LDA predicts that the (0 1 0) AlGaInP$_3$ surface (Cc) (d$_{slab}$ = 5.9 Å) has an electron affinity of 4.8 eV. HSEsol predicts that the (1 0 0) Ni$_8$Pt surface (I4/mmm) (d$_{slab}$ = 7.5 Å) (remark: doubtful: the cells may be in different spin or electronic states, so their differences needn't come from the stated change) has a total magnetic moment per atom of 0.8 μB/atom. HSE12s gives the (10-10) surface of Ti3AgTe6 (R-3) (7.6 Å film) a N(E) within ~0.2 eV of E$_F$ of 0.429 states/eV per atom. Experiment gives TiO2 (P42/mnm) a bulk modulus of 203 GPa (rutile, isothermal, pressure derivative assumed 4, static compression). vdW-DF-cx gives rutile TiO2 (P42/mnm) a B$_0$ of 228 GPa. r²SCAN gives the (11$\bar{2}$0) Sn$_6$InCu$_3$Au$_2$ surface (R$\bar{3}$) (d$_{slab}$ = 3.7 Å) (remark: doubtful) a N(E) within ~0.2 eV of E$_F$ of 0.328 states/eV per atom. r²SCAN gives Zr substituting for La in CaLaPd5P2 (P4/mmm) (1 in 4) a N(E) within ~0.4 eV of E$_F$ of 0.274 states/eV per atom. r²SCAN+D3(BJ)-ATM predicts that substitutional P on the Te site (P$_{\mathrm{Te}}$) in PtK$_2$Te$_2$ (C2/m) (1 in every 14 substituted) (remark: doubtful: it includes the strain energy of another functional's geometry) has a substitution energy E$_{sub}$ of 1.2 eV. PBEsol predicts that the (010) surface of BaMgF4 (Cmcm) (7.2 Å film) has a surface energy γ of 0.3 J/m2. HSE06 predicts that substitutional Ag on the Au site (Ag$_{\mathrm{Au}}$) (14-fold site) in Au$_4$ScCa$_3$ (P4/mmm) (1 in every 16 substituted) has a N(E) within ~0.4 eV of E$_F$ of 0.507 states/eV per atom. PBEsol predicts that the (0 1 0) SnIn$_5$Au$_3$ surface (Imm2) (d$_{slab}$ = 13.9 Å) has a surface energy γ of 0.7 J/m2. optB88-vdW predicts that a sheet of Bi2Te3-type In2Te3 (R-3m) (2 layers) has a cleavage energy of 0.4 J/m2. HSE06 gives substitutional Hf on the In site (Hf$_{\mathrm{In}}$) (next to 2 As and 2 Sb) in GaIn$_3$As$_3$Sb (Pm) (1 in every 12 substituted) (remark: doubtful) a substitution energy E$_{sub}$ of 0.4 eV. r²SCAN gives Zn$_2$CoLa$_6$ (P$\bar{6}$2m) a N(E) within ~0.4 eV of E$_F$ of 1.154 states/eV per atom. In experiments on CrCl3 (2D monolayer of edge-sharing CrCl6 octahedra, R-3), the band gap is 2.68 eV (monolayer, film, 4.3 K, scanning tunnelling spectroscopy). HSE06 predicts that a sheet of rhombohedral CrCl3 (R-3) (1 layer) has a calculated bandgap of 4.0 eV. r²SCAN predicts that a neutral vacant Al site (Va$_{\mathrm{Al}}$) in aluminium niobate (AlNbO$_4$) (P2/c) (48-site supercell) has an average displacement of first-nearest-neighbor atoms away from the defect site of 0.148 Å and a maximum change in position of a host atom of 0.262 Å. HSE06 gives a neutral vacant Ga site (Va$_{\mathrm{Ga}}$) (next to 1 As and 3 P) in Ga$_5$NP$_2$As$_2$ (Imm2) (30-site supercell) a calculated widest DOS gap near the Fermi level E$_F$ of 0.995 eV and a calculated gap between the highest occupied and lowest unoccupied levels of 0.000 eV.